DFT results

Q: What does GGA-PBE give for TiO2 in P3121?
A: The elastic constant C33 is 95.47 GPa, the elastic constant C44 is 10.73 GPa, the Poisson's ratio (Hill average) is 0.400, the longitudinal speed of sound in a polycrystal is 6.360 km/s, the transverse speed of sound in a polycrystal is 2.594 km/s and the elastic Debye temperature is 321.6 K.
Experimentally, TiO2 (phase not stated) has a longitudinal speed of sound of 9.26 km/s (298 K). Experimentally, TiO2 (rutile, P42/mnm) has a Poisson's ratio of 0.28, a transverse speed of sound of 5400 m/s (average value) and a Debye temperature of 784.4 K (298 K, from elastic constants, Hill average of single-crystal elastic constants, ultrasonic pulse).

Q: What does HSE give for Al3ScO6 in R3?
A: The computed smallest direct gap is 7.214 eV.

Q: What does GGA-PBEsol give for InP (indium monophosphide) in P6_3mc (in the InAs lattice) (remark: doubtful: the gap is so narrow that the bands may be crossed or inverted)?
A: The computed smallest direct gap is 0.061 eV.
In the lab, InP (P63mc) shows a band gap of 1.42 eV (nanostructure, 300 K, photoluminescence).

Q: What does DFT-LDA give for Hg2CdZnS2Te2 in P3m1 (biaxially strained by -1% in the (0001) plane)?
A: The strain normal to the (0001) plane is 0.776 %.

Task: estimate the GGA-PBE result for HgCd5S2Se4 in P3m1 (biaxially strained by +1.6% in the (0001) plane).
Answer: lattice constant a 4.402 Å, lattice constant c 20.94 Å, density 5.400 g/cm³, mean distance to the nearest neighbour 2.645 Å, shortest distance from Hg to its first shell of neighbours 2.650 Å and longest distance from Hg to its first shell of neighbours 2.724 Å

Task: estimate the PW91 result for Zn2SSe in P-4m2.
Answer: volume 21.7 Å³ per atom

Task: estimate the GGA-PBEsol result for Bi3Sb in Pm (+2.25% uniaxial strain along [001]).
Answer: lattice constant a 4.623 Å, lattice constant b 4.464 Å, lattice constant c 6.607 Å, density 9.140 g/cm³, mean distance to the nearest neighbour 3.008 Å and shortest distance from Sb to its first shell of neighbours 2.978 Å

Q: What does MACE-MPA-0 (machine-learned potential) give for 3R β-CuCNS in R3m?
A: The energy of formation is 0.08 eV per atom.